Simulation summary

hexagonal ScInO3 (P6_3/mmc) by optB88-vdW → computed min. direct gap 2.401 eV
trigonal CsKHfF6 (P3m1), +2.4% biaxial strain in the (0001) plane by GW (G₀W₀@PBEsol) → computed min. direct gap 10.51 eV
rhombohedral Al4As3Sb (R3m) by r2SCANh → computed min. direct gap 1.546 eV
cubic caesium hafnium iodide (Cs2HfI6) (Fm-3m), +1% biaxial strain in the (110) plane by RPBE → computed min. direct gap 2.429 eV
trigonal scandia (Sc2O3) (P-3m1) by B3LYP → computed min. direct gap 5.925 eV; vs experimental value: Sc2O3 (Ia-3): band gap = 5.9 eV (single crystal)
hexagonal BaSnS3 (P6_3/mmc) by vdW-DF-cx → computed min. direct gap 0.415 eV
monoclinic In2AlPAs2 (Cm), at 4 GPa by GW (G₀W₀@PBEsol) → computed min. direct gap 1.416 eV
InSc2N3 (P-3m1), +1.6% biaxial strain in the (0001) plane, other dimensions held by DFT-LDA → computed min. direct gap 2.109 eV
Cd4Se3S (P-43m) by PBEsol0 → computed min. direct gap 2.129 eV
cubic PbTiO3 (Pm-3m) by PBE+rVV10L → computed min. direct gap 1.623 eV
tetragonal In4Cl3Br (P4/mmm) by DFT (PBEsol) → computed min. direct gap 0.730 eV
β-Y2Si2O7 (C2/m) by B3LYP → computed min. direct gap 6.851 eV
spinel zinc thioaluminate by GLLB-SC → computed min. direct gap 4.030 eV
hexagonal Al3InN4 (P6_3mc), +2% biaxial strain in the (0001) plane by HSE06@PBE → computed min. direct gap 3.680 eV
CdHg2Te3 (C2), +1.5% uniaxial strain along [100] by PBE+D4 → computed min. direct gap 0.582 eV
trigonal InAlSb2 (P3m1), +3.6% shear strain between [11-20] and [0001] by PBE+D3 → computed min. direct gap 0.400 eV
trigonal Cd4S3Se (P3m1), -1% biaxial strain in the (0001) plane by B3LYP → computed min. direct gap 1.857 eV
tetragonal thallium pertechnetate (TlTcO4) (I4_1/a) by B3LYP → computed min. direct gap 3.474 eV
Na2CdF2Cl2 (P4/mmm) by PBE0 → computed min. direct gap 6.014 eV
tetragonal hafnium titanate (HfTiO4) (I-4m2), at 15 GPa by GW (G₀W₀@PBE) → computed min. direct gap 4.366 eV
monoclinic LaYTa2O8 (P2), -1% biaxial strain in the (010) plane by DFT (PBEsol) → computed min. direct gap 4.086 eV
Ga2TeSe (P-6m2), -1% biaxial strain in the (0001) plane by HSE06@PBE → computed min. direct gap 0.988 eV; vs experimental value: GaTe0.5Se0.5 (alloy, monoclinic, C2/m): band gap = 1.8 eV (nanostructure, photoluminescence)
tetrafluorosilane (SiF4), two-dimensional crystal by r2SCAN+SOC → computed min. direct gap 8.643 eV
CaMgF4 (P4/mmm), +2% biaxial strain in the (100) plane, other dimensions held by PBE0@PBE → computed min. direct gap 8.983 eV
monoclinic Ge3Si3N8 (Cc) by DFT (PBE) → computed min. direct gap 3.183 eV
zinc-blende SiGe by hybrid DFT (HSE06) → computed min. direct gap 2.681 eV
Ga3P2As (P-4m2), +0.75% uniaxial strain along [100] by PBE0@PBE → computed min. direct gap 2.715 eV
trigonal BAlN2 (P3m1) by GW (G₀W₀@PBE) → computed min. direct gap 6.634 eV
germanium monosulfide (GeS), two-dimensional crystal, +1.2% biaxial strain in its plane by HSE06@PBE → computed min. direct gap 2.066 eV
monoclinic Ge2SiN4 (Pm) by HSE06@PBE → computed min. direct gap 4.511 eV
monoclinic ScGa2AlN4 (Pm) by hybrid DFT (HSE06) → computed min. direct gap 3.810 eV
PbCdS2 (P3m1), at 3 GPa by DFT-LDA → computed min. direct gap 1.692 eV